Crystal & Space group & Case & measured & Method & Remark & Volume [Å³ per atom] \\
\hline
Co4SiGe & P-6m2 & - & - & GGA-PBEsol & - & 10.7 \\
D022 hafnium trialuminide & I4/mmm & - & - & BLYP & - & 18.0 \\
InAlN2 & I-42d & +3.6% biaxial strain in the (001) plane & - & MACE-MPA-0+D3(BJ) (machine-learned potential) & - & 12.9 \\
rubidium bromide & Pm-3m & biaxial ε_∥ = -1%, (001) plane & unstrained RbBr (Fm-3m): volume = 40.65 Å³/atom (diffraction) & optB88-vdW & - & 34.4 \\
Ge1 O3 Zr1 & Amm2 & - & - & r²SCAN & - & 14.2 \\
Co1 Fe1 Mn2 & Pmm2 & -2% uniaxial strain parallel to [001] & - & MACE-MPA-0 (machine-learned potential) & - & 10.5 \\
Ag3 As4 Eu4 In1 & P-6m2 & under an applied pressure of 1.5 GPa & - & MACE-MPA-0 (machine-learned potential) & - & 24.3 \\
rock-salt CaTe & Fm-3m & - & volume = 31.93 Å³/atom (diffraction) & GGA-PBE & - & 32.8 \\
Ge1 O4 Si1 & Cc & biaxial ε_∥ = -1.6%, (001) plane & - & MACE-MPA-0 (machine-learned potential) & - & 16.0 \\
Al1 Se3 Y1 & R32 & biaxial ε_∥ = -3%, (0001) plane & - & MACE-MPA-0 (machine-learned potential) & - & 24.1 \\
O8 Ti2 V1 W1 & Pmmm & - & - & SevenNet-0 (machine-learned potential) & doubtful: it relaxed to a cell whose proportions differ from the given one's by over 8% & 11.1 \\
ScH2F & P4/mmm & - & - & GGA-PBE & - & 15.4 \\
Ga1 In1 O3 & R3c & - & Ga1 In1 O3 (P63/mmc): volume = 11.42 Å³/atom (diffraction) & GGA-PBE & - & 11.6 \\
O8 Si3 Zr1 & P-4m2 & biaxial ε_∥ = +1.5%, (001) plane & - & PET-OMAD-S+D3(BJ) (machine-learned potential) & - & 20.0 \\
C1 Ge7 Si8 & C2 & biaxial ε_∥ = +1.5%, (001) plane & - & r²SCAN & - & 20.0 \\
Ge1 Mg2 O6 Sn1 & R3 & -1.6% uniaxial strain parallel to [1-100] & - & rigid-ion Morse (force field) & - & 10.6 \\